Calculated properties

Formula; Symmetry; Case; Method; Remark; Result; experiment
W2RuPt2Si4; P3m1; -; PBEsol; -; bulk modulus 202 GPa; -
BiBr3; P21/c; +1% uniaxial strain along [010]; rev-vdW-DF2; -; "longest distance from Bi to its first shell of neighbours 2.899 Å; mean transverse strain -0.278 %"; -
Nb5Te2; I4/mmm; -; OFR2; -; calculated band gap 0.00 eV; -
C5FeO5; C2/c; (001) plane strained biaxially by -2%; r2SCAN+rVV10; -; mean electron effective mass 3.87 m_e; -
YTiNO2; I212121; -; HSE06; -; formation energy -2.88 eV/atom; -
Ba2TcSe4; I4/mmm; (100) plane strained biaxially by +1.2%; r2SCAN; -; calculated band gap 0.00 eV; -
Ag4In3Sn3; P3m1; -; MS2; -; calculated band gap 0.00 eV; -
Ag2SnCl6; R-3; -; rev-vdW-DF2; -; mean electron effective mass 0.53 m_e; -
NbMo8; I4/mmm; +1% biaxial strain in the (001) plane; MACE-MPA-0 (machine-learned potential); -; volume 16.2 Å³/atom; -
LaCuO3; Pm-3m; at 16 GPa; r2SCAN+SOC; -; volume 10.6 Å³/atom; LaCuO3 (P4/mmm) at ambient pressure: volume 11.59 Å³/atom (diffraction)
Ca2I3Br; P-3m1; -; PBEsol; -; "hole mass (harmonic mean over directions) 0.599 m_e; elastic constant C11 -2.56 GPa; elastic constant C12 87.11 GPa; elastic constant C13 11.10 GPa; elastic constant C33 25.78 GPa"; -
PtNb2S6; C2/m; -; r2SCAN+D3(BJ); doubtful: differences from other cells or methods may come from unequal k-meshes, smearings or other settings; density of states within about 0.2 eV of the Fermi level 0.460 states/eV per atom; -